Computed values

At the PET-OMAD-S (machine-learned potential) level, CsMgAs [P4/nmm] (remark: without LO-TO splitting) shows an ω_max(Γ) of 279 cm⁻¹.
According to HSE, CdSn4Te5 [I4] (remark: doubtful: it includes the strain energy of another functional's geometry) has a formation energy from the elements of -0.29 eV atom⁻¹.
According to r²SCAN+rVV10, ZrTiTe4 [P2/m, No. 10] (-3% uniaxial strain along [001]) has a theoretical electronic band gap of 0.00 eV.
At the TASK level, BeZn3Se4 [P-4m2, No. 115] shows a theoretical direct gap E_g,dir of 3.363 eV.
At the vdW-DF2 level, LaPd4In2 [I4/mmm] shows an average DOS within approximately ±0.2 eV of the Fermi level of 0.491 states/eV per atom.
According to r²SCAN+rVV10, tetragonal SrTiO3 has a V/N of 11.8 Å³ per atom. Measurements on it find a volume of 11.84 Å³/atom (diffraction).
According to r²SCAN, L12 CrNi3 (-1% uniaxial strain along [001]) (remark: without LO-TO splitting) has an ω_max(Γ) of 293 cm⁻¹.
According to HSE, SrPdF6 [R-3m, No. 166] has a theoretical electronic band gap of 4.07 eV.
At the WC level, IrPb [P63/mmc] shows a theoretical electronic band gap of 0.00 eV.
At the r²SCAN level, LaBiAl2O6 [Imm2, No. 44] (+1.5% uniaxial strain along [100]) shows a theoretical electronic band gap of 3.93 eV.
According to PET-OMat-S+D3(BJ) (machine-learned potential), TeSe2 [C2, No. 5] (-3% uniaxial strain along [010]) (remark: doubtful: it relaxed to a cell whose proportions differ from the given one's by over 8%; without LO-TO splitting) has an ω_max(Γ) of 178 cm⁻¹.
At the r²SCAN level, Rb2K2Sr3CaP4 [Fmm2] shows a formation energy from the elements of -0.90 eV atom⁻¹.
According to GGA-PBEsol, Mg3Te2S [Cc] (at 1.5 GPa) has a theoretical electronic band gap of 2.35 eV.
At the r²SCAN level, VMoF6 [R-3, No. 148] (+1.5% uniaxial strain along [11-20]) (remark: without LO-TO splitting) shows an ω_max(Γ) of 529 cm⁻¹.
At the r²SCAN+D3(BJ)-ATM level, Y2MoNbSi2 [P-4m2] shows an electron spin polarization in an energy window around E_F of -26.84 % and a highest spin moment of any atom of 0.254 μ_B.
According to OFR2, MgCd2ZnO4 [P3m1, No. 156] has a theoretical electronic band gap of 0.16 eV.
At the optPBE-vdW level, ZrFeNiSi2 [I-4m2] shows a formation energy from the elements of -0.67 eV atom⁻¹.
At the HSE level, CaZnGe [F-43m, No. 216] (remark: without LO-TO splitting) shows an ω_max(Γ) of 223 cm⁻¹.
According to BEEF-vdW, TiIr3 [Pm-3m, No. 221] (on the lattice of TiNi3) has a theoretical electronic band gap of 0.00 eV.
At the HSE level, LuAg2GaS4 [I-4, No. 82] shows a V/N of 24.0 Å³ per atom.
At the r²SCAN+D3(BJ) level, In2Al2P3As [R3m, No. 160] (+1.5% biaxial strain in the (0001) plane) shows a theoretical direct gap E_g,dir of 1.330 eV.
According to HSE, CdCu [P4/mmm, No. 123] has an average DOS within approximately ±0.2 eV of the Fermi level of 0.216 states/eV per atom and an average Fermi velocity of 16.21 10⁵ m/s.
At the HSE level, SrCO3 [R3m] (+1.5% uniaxial strain along [0001]) shows a theoretical electronic band gap of 6.22 eV.
According to GGA-PBEsol, Heusler NbNi2Ga [Fm-3m, No. 225] has a V/N of 12.9 Å³ per atom.
At the GGA-PBEsol level, PdZn2 [P4/mmm, No. 123] shows a K_0 of 107 GPa.
At the GGA-PBEsol level, SbInSe3 [P21/m, No. 11] (on the lattice of SbInS3) shows a mean nearest-neighbor separation of 2.698 angstrom and an average distance from the Se site to its first coordination shell of 2.770 angstrom.
According to HSE, MoAs2 [Fd-3m] has an average DOS within approximately ±0.2 eV of the Fermi level of 0.579 states/eV per atom.
According to HSE, Ti3NbMoGe3 [P4mm] has a magnetic moment of 0.23 Bohr magnetons per atom.
According to optB88-vdW, RuCuP [F-43m, No. 216] (on the lattice of RuPdP) has an average DOS within approximately ±0.2 eV of the Fermi level of 0.571 states/eV per atom and an average Fermi velocity of 5.603 10⁵ m/s.
According to GGA-PBEsol, Ta2W2Ti [I4mm, No. 107] has a formation energy from the elements of -0.02 eV atom⁻¹.
According to HSE, BeZn4S5 [I-4m2, No. 119] has a theoretical direct gap E_g,dir of 3.775 eV.
According to GGA-PBEsol, MnPb2 [I4/mcm, No. 140] (+1.5% shear strain between [110] and [001]) has a magnetic moment of 0.00 Bohr magnetons per atom.